Simulation summary

Q: What does GGA-PBEsol give for ruthenium diboride (Pmmn, no. 59) (-0.8% uniaxial strain parallel to [100])?
A: The volume per atom is 8.8 Å³ per atom.
In experiments on unstrained RuB2 (Pmmn), the volume is 8.97 Å³/atom (diffraction).

Task: estimate the r2SCAN+rVV10 result for 3R-tantalum disulphide (pressurized to 1 GPa).
Answer: volume per atom 19.2 Å³ per atom
In experiments on TaS2 (Fmm2) at ambient pressure, the volume is 35.06 Å³/atom (diffraction).